DFT results

rutile germanium(IV) oxide (100), 9.0 Å film by HSE06@PBE → calculated lowest direct band-gap energy E_dir 3.600 eV [lab value: bulk GeO2 (rutile, P42/mnm): band gap = 4.68 eV]
PbSnO₂ (space group P4mm, tetragonal) by SCAN → calculated lowest direct band-gap energy E_dir 2.076 eV
MgO (space group Fm-3m), (110) surface, 19.3 Å film by PBE0@PBE → calculated lowest direct band-gap energy E_dir 4.514 eV [lab value: bulk MgO (Fm-3m): band gap = 7.7 eV (direct, optical)]
wurtzite indium monophosphide (10-10), 14.4 Å film by HSE06@PBE → calculated lowest direct band-gap energy E_dir 1.599 eV [lab value: InP (P63mc): band gap = 1.42 eV (nanostructure, 300 K, photoluminescence)]
SnGeO4 (space group P21/c), (001) surface, 10.2 Å film by PBEsol → calculated lowest direct band-gap energy E_dir 0.982 eV
CsCaBr₃ (cesium calcium tribromide) (space group P6₃/mmc, hexagonal), (10-10) facet, 6.7 Å film by PBE0@PBE → calculated lowest direct band-gap energy E_dir 6.632 eV
InGaAlAs₃, slab cut parallel to the (11-20) plane, about 8 Å thick (on the ordered crystal's own axes) by PBE+D3 → calculated lowest direct band-gap energy E_dir 1.393 eV
α-MgH2 (space group P42/mnm), (100) surface, 15.6 Å film by PBEsol → calculated lowest direct band-gap energy E_dir 3.394 eV
InAs, (110) film, about 9 Å thick, with N for the outermost As by HSE06@PBE (remark: doubtful: the gap is so narrow that the bands may be crossed or inverted) → calculated lowest direct band-gap energy E_dir 0.024 eV
zinc-blende SiGe (110), 21.5 Å film, hydrogen-capped by HSE06@PBE → calculated lowest direct band-gap energy E_dir 1.439 eV
Si₂GeSn (11-20) (space group R3m, rhombohedral), 8.3 Å film, hydrogen-capped by PBE → calculated lowest direct band-gap energy E_dir 1.240 eV
KCaCO₃F (11-20) (space group P-6m2, hexagonal), 7.7 Å film by HSE06 → calculated lowest direct band-gap energy E_dir 5.366 eV
OsSbS (space group P2₁/c, monoclinic) by r2SCAN → calculated lowest direct band-gap energy E_dir 1.521 eV [lab value: band gap = 1.2 eV (powder, 300 K, handbook value)]
SrS, (110) film, about 8 Å thick, with Ca for the outermost Sr by SCAN → calculated lowest direct band-gap energy E_dir 2.926 eV
Al3PSb2 (space group Imm2), (100) surface, 10.5 Å film by LAK → calculated lowest direct band-gap energy E_dir 1.274 eV
SnGeSe2 (space group Pmc21) by HSEsol → calculated lowest direct band-gap energy E_dir 1.391 eV